pyrite-type magnesium peroxide, Mg-site Pb, 1 in 16 by LDA (remark: doubtful: it includes the strain energy of another functional's geometry) => ΔE_sub 5.25 eV
CaCu2O3 [Pmmn], Pb substituting for Cu, 1 in 16 by WC => mean density of states in a window of roughly ±0.4 eV centred on EF 0.293 states/eV per atom
Al₂In₃P₄As(010) surface [Imm2], 4.1 Å film by HISS => calculated Eg 2.46 eV
θ-Ga₂Cu, Ga-site Si, 6.25% Si by r2SCAN => a 2.815 Å, cell parameter along the c axis 5.731 Å, average nearest-neighbor distance at the 9-coordinate dopant site 2.634 Å, relative change in mean atomic volume -0.273 %
intermetallic Ca₄MgIn₃ [R3̄m] by PBEsol => formation energy from the elements -0.43 eV atom⁻¹
yttrium iron germanide (YFeGe₂) [R3̄m], (112̄0)-oriented surface, 6.0 Å film by r2SCAN (remark: not the ground state) => calculated Eg 0.00 eV
ScTi7Ni4 [Imma], middle pair by HISS => mean density of states in a window of roughly ±0.4 eV centred on EF 0.524 states/eV per atom
intermetallic Sc₆IrCo₅(010) surface [Cmmm], 13.1 Å film by vdW-DF-cx (remark: doubtful) => degree of spin polarisation around EF -14.40 %
lithium barium copper phosphide (LiBa₂CuP₂) [P6̄m2] by HSE06 => calculated largest Eg near the Fermi energy 1.025 eV, calculated HOMO-LUMO gap 1.025 eV
D0c AlPt₃, Pt-site Ge (site 1 of 2), 1 in 24 by r2SCAN => a 5.527 Å, cell parameter along the c axis 7.706 Å, average nearest-neighbor distance at the 12-coordinate dopant site 2.749 Å, relative change in mean atomic volume -0.289 %
lutetium silver telluride (LuAgTe₂) [P4̄2₁m], (100)-oriented surface, 13.7 Å film by WC => electron affinity (EA) 4.44 eV
BaMnIrAs2 [I-4m2], (100) surface, 7.9 Å film by HSE06 (remark: not the ground state) => net magnetic moment μ 0.72 μ_B/atom
strontium indium oxide (Sr₂In₂O₅) [C2/m], (100)-oriented surface, 9.6 Å film by PBEsol => ionization potential 4.13 eV
chalcopyrite ZnSnP2 [I-42d], Sc substituting for Zn, 1 in 10 by HSE06 => calculated largest Eg near the Fermi energy 1.723 eV, calculated HOMO-LUMO gap 0.000 eV [measured: undoped ZnSnP2 (chalcopyrite, I-42d): band gap = 1.66 eV (at Γ)]
intermetallic MgNi₄Ga₃(101̄0) surface [R3̄m], 4.7 Å film by r2SCAN+rVV10 (remark: doubtful: the cells may differ in a second way, such as a distortion that only some of them made, so their differences needn't come from the stated change) => surface energy γ 1.60 J m-2
intermetallic FeCoPt₄Ni₂ [I4/mmm] by PBEsol => c13 185.8 GPa, c33 331.3 GPa, c44 134.8 GPa, maximum local spin moment 2.986 μ_B, Poisson's ratio (Voigt–Reuss–Hill average) 0.303, aggregate compressional wave velocity VP 4.936 km s⁻¹
gallium aluminum phosphide (Ga₃Al₂P₅) [C2], (100)-oriented surface, 17.2 Å film by PET-OMat-S (machine-learned potential) => surface energy γ 1.22 J m-2
lanthanum zirconate pyrochlore, La-site Ti, 1 in 8 by mBEEF => calculated HOMO-LUMO gap 0.818 eV
intermetallic MgCo₃Al₂, thin (110)-oriented layer, about 8 Å thick by r2SCAN (remark: doubtful: the cells may be in different spin or electronic states, so their differences needn't come from the stated change) => electron work function 4.30 eV
sodium indium selenide (NaInSe₂) [R3̄m], (112̄0)-oriented surface, 9.9 Å film by LAK => ionization potential 5.24 eV
lanthanum niobium oxide (La₃NbO₇) [Cmcm] by SevenNet-0 (machine-learned potential) => average volume per atom 15.3 Å³ per atom [measured: volume = 15.01 Å³/atom (diffraction)]
potassium ytterbium sulfide (KYbS₂), thin (112̄0)-oriented layer, about 8 Å thick, with Cs for the outermost K by HSE06 (remark: 4f levels left out) => electron affinity (EA) 1.41 eV
intermetallic TaNb₄Ru₅ [P4/m] by r2SCAN => average volume per atom 15.8 Å³ per atom
lanthanum iron aluminum carbide (La₂Fe₂Al₂C) [C2/m], (010)-oriented surface, 8.4 Å film by BEEF-vdW => mean density of states in a window of roughly ±0.2 eV centred on EF 0.978 states/eV per atom